orthorhombic ordered TaAs0.5P0.5 (space group Imm2) / r²SCAN / formation energy: -0.82 eV/atom
cubic Co4RhNb (space group F-43m) / HSE06 (remark: doubtful) / formation energy: -0.22 eV/atom
infinite-layer CuCaO2 / BLYP / formation energy: -1.98 eV/atom
orthorhombic Al3GaSb3As (space group Pmm2) / LDA / formation energy: -0.18 eV/atom
tetragonal GaZnAu2Ba (space group I-4m2) / optB86b-vdW / formation energy: -0.56 eV/atom
monoclinic PdMoSe4 (space group P21/c) / AM05 (remark: doubtful: it includes the strain energy of another functional's geometry) / formation energy: -0.30 eV/atom
trigonal GaIn5P4As2 (space group P3m1) / PBEsol / formation energy: -0.21 eV/atom
tetragonal Pb4SSe2Te (space group P4/mmm) / r²SCAN / formation energy: -0.61 eV/atom
Ti4Co2Al3Ga3 (space group I4/mmm) / BLYP / formation energy: -0.37 eV/atom
SiO2 (space group Pna21) / PBEsol+D3 / formation energy: -2.83 eV/atom; vs expt.: SiO2 (alpha quartz, P3121): formation enthalpy -910.94 kJ/mol
RhNiCd2 (space group P4/mmm) / HSE06 / formation energy: -0.12 eV/atom
CdPbSe2 (space group P4/mmm) / PBEsol / formation energy: -0.45 eV/atom
RhAg2Ga (space group P4/mmm) / HSE06 (remark: doubtful: it includes the strain energy of another functional's geometry) / formation energy: -0.20 eV/atom
tetragonal GaNiY2 (space group P4/mmm) / HSE06 (remark: doubtful: it includes the strain energy of another functional's geometry) / formation energy: -0.51 eV/atom
tetragonal Cu2Ru2LaC (space group P4/mmm) / PET-OMAD-S (machine-learned potential) / formation energy: -0.07 eV/atom
trigonal SnNb2S3Se3 (space group P3m1) / optB88-vdW (remark: doubtful: it includes the strain energy of another functional's geometry) / formation energy: -0.74 eV/atom
tetragonal AlBa2 (space group I4/mmm) / PBEsol / formation energy: -0.10 eV/atom
orthorhombic NbWCN (space group Pmma) / PET-OMat-S (machine-learned potential) / formation energy: -0.34 eV/atom
cubic strontium gallate (space group Fd-3m) / LDA (remark: doubtful: it includes the strain energy of another functional's geometry) / formation energy: -2.36 eV/atom
Au2Sn (space group P4/nmm) / PBEsol / formation energy: -0.12 eV/atom
trigonal Sr2BaAs2 (space group P-3m1) / LDA+SOC (remark: doubtful: it includes the strain energy of another functional's geometry) / formation energy: -1.14 eV/atom
tetragonal Ti4Se5 (space group I4/m) / AM05 (remark: doubtful: it includes the strain energy of another functional's geometry) / formation energy: -1.07 eV/atom
rhombohedral lithium nitrate (space group R-3c) / RPA@r2SCAN / formation energy: -0.95 eV/atom; vs expt.: formation enthalpy -482.9 kJ/mol (298.15 K, National Bureau of Standards evaluation of thermochemical measurements)
scheelite-type hafnium germanate / PBEsol / formation energy: -2.67 eV/atom
cubic Cu5La (space group F-43m) / rSCAN / formation energy: -0.09 eV/atom; vs expt.: Cu5La (P6/mmm): formation enthalpy -75.7 kJ/mol (298 K)
tetragonal SnHgCuNaSe4 (space group I-4) / PET-MAD-S 1.6 (machine-learned potential) / formation energy: -0.51 eV/atom
Zr2TaC3 (space group P-3m1) / LDA / formation energy: -0.88 eV/atom
alpha-NaFeO2-type HfSrN2 / PET-MAD-S 1.6 (machine-learned potential) / formation energy: -1.65 eV/atom
orthorhombic Ga2SeTe2 (space group Imm2) / PBEsol / formation energy: -0.36 eV/atom
monoclinic ordered Sn2.5Ge1.5C (space group Cm) / PET-OMat-S (machine-learned potential) / formation energy: 0.45 eV/atom
LaNi2As2 (space group P-3m1) / PBEsol / formation energy: -0.74 eV/atom
tetragonal FeMgO2 (space group P4/mmm) / RPA@r2SCAN (remark: doubtful: the run may have ended in a false, metastable or unconverged electronic or spin state) / formation energy: -2.19 eV/atom